TiV2 in Fd-3m, -1.5% uniaxial deformation along [111] by PBEsol => volume per atom 14.4 Å³ per atom
quartz-type BPO4 in P3121, +2% (0001) biaxial strain by PBEsol => out-of-plane strain normal to (0001) -0.771 %
InGaN2 in P-4m2, +1% biaxial strain in the (001) plane, other dimensions held by PET-OMAD-S (machine-learned potential) => frequency of the lowest Γ-point optical mode (negative values denote imaginary frequencies) 142.2 cm^-1
TiVO4 in Cmmm by SCAN (remark: doubtful: it includes the strain energy of another functional's geometry) => structural energy difference relative to the Pmn21 form -52.01 meV/atom
ordered Sc0.6In0.4N in R-3m, +1.5% (0001) biaxial strain by PBE => out-of-plane strain normal to (0001) -0.743 %
Sn3S2Se4 in C2/m, (100) in-plane biaxial strain of +1.5%, no out-of-plane cell relaxation by PBE+D3(BJ) => strain energy 3.169 meV/atom, average in-plane stress (tensile positive) 1.502 GPa
BeSiCS, two-dimensional crystal by RPBE+D3+SOC => calculated direct band gap 1.766 eV
ZnCu2 in I4/mmm, -1% (001) biaxial strain by revPBE => mean density of states in a window of roughly ±0.2 eV centred on E_F 0.306 states/eV per atom, average band velocity magnitude at E_F 10.63 10⁵ m/s, strain energy 0.250 meV/atom, average in-plane stress (tensile positive) -0.492 GPa
Ti4Hf4CN7 in Amm2, under 5 GPa by PBEsol => longest Hf–X distance (X = first-shell neighbor) 2.234 Å, relative change in volume ΔV/V_0 -1.697 %
Li4YTaO6 in C2, +1.6% uniaxial deformation along [100] by PBE0@PBE => calculated direct band gap 6.595 eV
InN by GFN1-xTB (tight binding) (remark: without LO-TO splitting) => highest Γ-point phonon frequency 432 cm^-1; vs experiment: InN (F-43m): highest zone-centre phonon 457 cm⁻¹ (film, Raman scattering)
zincblende AlP by GFN1-xTB (tight binding) => volume per atom 21.5 Å³ per atom
MnFe2 in Fmmm, -4.5% (001) biaxial strain by PBEsol => longest Mn–X distance (X = first-shell neighbor) 2.429 Å, out-of-plane strain normal to (001) 3.116 %
InGaAlSb3 in P3m1 by PET-OMat-S (machine-learned potential) => C44 20.50 GPa, polycrystalline Poisson's ratio ν (Hill average) 0.274, empirical Vickers hardness estimate 3.381 GPa, polycrystalline longitudinal sound velocity 3.811 km s⁻¹, v_t (polycrystal) 2.127 km s⁻¹, θ_D^el 221.5 K
Sc4Ti3O12 in R-3 by PBE (remark: without LO-TO splitting) => highest Γ-point phonon frequency 737 cm^-1
AgCrSeTe in R3m by RPBE => total magnetic moment per atom 0.75 μ_B/atom
Mn5Se8 in C2/m by HSEsol => total magnetic moment per atom 0.16 μ_B/atom
WSSe in Cm, +3% uniaxial deformation along [010] by GFN1-xTB (tight binding) (remark: doubtful) => electron band mass 0.69 m_e
Mg2Hg2SeTe3 in Pmm2 by PBE0 => calculated direct band gap 1.840 eV
alpha-Ti3AlC2, +1.5% uniaxial deformation along [0001] by PBEsol => a-axis length 3.044 Å, unit-cell parameter c 18.78 Å, theoretical density 4.290 g/cm³, average nearest-neighbor distance 2.223 Å, shortest Al–neighbor distance in the first coordination shell 2.916 Å, longest Al–X distance (X = first-shell neighbor) 3.044 Å; vs experiment: unstrained Ti3AlC2 (P63/mmc): a = 3.07, c = 18.58 Å (polycrystal), density 4.21 g/cm³
SnPt2S2Te3Se, two-dimensional crystal, uniaxial strain of +2.4% parallel to the shortest primitive vector by PET-MAD-S 1.6 (machine-learned potential) => strain energy 4.651 meV/atom, 2D uniaxial stress σ (positive in tension) 1.470 N/m
BiCuSeO in P4/nmm, under 8 GPa by PBE => a-axis length 3.882 Å, unit-cell parameter c 8.663 Å, theoretical density 9.350 g/cm³, average nearest-neighbor distance 2.396 Å, shortest Cu–neighbor distance in the first coordination shell 2.475 Å, longest Cu–X distance (X = first-shell neighbor) 2.745 Å; vs experiment: BiCuSeO (ZrCuSiAs type, P4/nmm) at ambient pressure: density 8.9 g/cm³ (298 K, theoretical density from lattice parameters); BiCuSeO (P4/nmm) at ambient pressure: a = 3.93, c = 8.932 Å (293 K, neutron powder diffraction)
ordered Sn0.25Si0.75 in Fmm2, +3% uniaxial deformation along [001] by LDA => frequency of the lowest Γ-point optical mode (negative values denote imaginary frequencies) 100.1 cm^-1
TaNbCN in Pmm2, +2% uniaxial strain along [010] by AM05 => mean density of states in a window of roughly ±0.2 eV centred on E_F 0.543 states/eV per atom
MgCdSSe in Pmm2, -0.5% uniaxial strain along [010] by PBEsol => longest Mg–X distance (X = first-shell neighbor) 2.559 Å, mean strain normal to the load axis 0.183 %
Nb2InC MAX phase, -0.75% (11-20) biaxial strain by r2SCAN => volume per atom 15.7 Å³ per atom
AlBP2 in P-4m2 by LDA => volume per atom 15.4 Å³ per atom
SnSe, two-dimensional crystal, biaxially strained in plane by +1.2% by r2SCAN => strain energy 1.710 meV/atom, mean in-plane 2D stress (positive = tensile) 0.486 N/m
C54-TiSi2 by PBEsol => mean density of states in a window of roughly ±0.2 eV centred on E_F 0.366 states/eV per atom
ordered AlAs0.875Sb0.125 in Pm, (001) in-plane biaxial strain of +2%, no out-of-plane cell relaxation by PBEsol (remark: doubtful) => average electronic part of the relative permittivity 10.19, zero-frequency electronic refractive index (directional average) 3.193
WSnS4 in Imma, -3% (001) biaxial strain by MACE-MPA-0 (machine-learned potential) => strain energy 13.34 meV/atom, average in-plane stress (tensile positive) -3.436 GPa
PtNiGe in I-4m2 by LDA => mean density of states in a window of roughly ±0.2 eV centred on E_F 0.312 states/eV per atom, average band velocity magnitude at E_F 8.507 10⁵ m/s